Calculated properties

As measured, unstrained SiZr (Cmcm) has a volume of 17.49 Å³/atom (diffraction).
Task: estimate the PET-OMat-S (machine-learned potential) result for beta-SiZr (space group Cmcm, No. 63) (-1.2% uniaxial strain along [010]).
Answer: mean atomic volume 17.6 Å3/atom

Q: What does DFT-r2SCAN give for AlTi (space group P21/m, No. 11)?
A: The mean atomic volume is 16.0 Å3/atom.

Q: What does HISS give for Co3Ga4Mn (space group P4/mmm, No. 123) (+3% uniaxial strain along [001])?
A: The mean atomic volume is 13.6 Å3/atom.

Task: estimate the r2SCAN+rVV10 result for Co3V2 (space group I4/mmm, No. 139).
Answer: mean atomic volume 11.3 Å3/atom

Task: estimate the PET-MAD-S 1.6 (machine-learned potential) result for AuLi2Zr (space group Pmm2, No. 25) (remark: doubtful: it relaxed to a cell whose proportions differ from the given one's by over 8%).
Answer: mean atomic volume 18.3 Å3/atom

Q: What does WC give for GePdTa (space group P-6m2, No. 187) (remark: doubtful: the cell isn't fully relaxed)?
A: The mean atomic volume is 15.6 Å3/atom.

Task: estimate the DFT-r2SCAN result for Ca2Co3FeP2Si2 (space group C2, No. 5) (-1.2% biaxial strain in the (001) plane).
Answer: mean atomic volume 14.0 Å3/atom

Experiment gives unstrained NiO3Ti (R-3) a volume of 10.11 Å³/atom (diffraction).
Task: estimate the B3LYP result for ilmenite-type NiO3Ti (-1% uniaxial strain along [0001]) (remark: not the ground state).
Answer: mean atomic volume 10.3 Å3/atom

In experiments on In2Te5 (C2/c), the volume is 35.19 Å³/atom (diffraction).
Task: estimate the PET-OMAD-S (machine-learned potential) result for In2Te5 (space group I4/m, No. 87).
Answer: mean atomic volume 33.2 Å3/atom

Q: What does DFT-r2SCAN give for Al3As2GaP2 (space group Cmm2, No. 35)?
A: The mean atomic volume is 21.6 Å3/atom.

Task: estimate the DFT-HSE06 result for Ca6S5Se (space group C2/m, No. 12).
Answer: mean atomic volume 23.6 Å3/atom

Q: What does PBE0 give for Ag2BiGaSe4 (space group I-4, No. 82)?
A: The mean atomic volume is 28.5 Å3/atom.

Task: estimate the MS0 result for Br2CdCl2K2 (space group C2/m, No. 12) (-1.5% biaxial strain in the (001) plane).
Answer: mean atomic volume 30.6 Å3/atom

In the lab, FeNi3 (Pm-3m) shows a volume of 11.14 Å³/atom (diffraction).
Task: estimate the DFT-HSE06 result for awaruite (FeNi3).
Answer: mean atomic volume 11.3 Å3/atom

Task: estimate the DFT-PBEsol result for Li6Br2I3Cl (space group P1).
Answer: mean atomic volume 27.1 Å3/atom

Task: estimate the DFT-r2SCAN result for Al2Cu2S3Se (space group C2, No. 5).
Answer: mean atomic volume 19.1 Å3/atom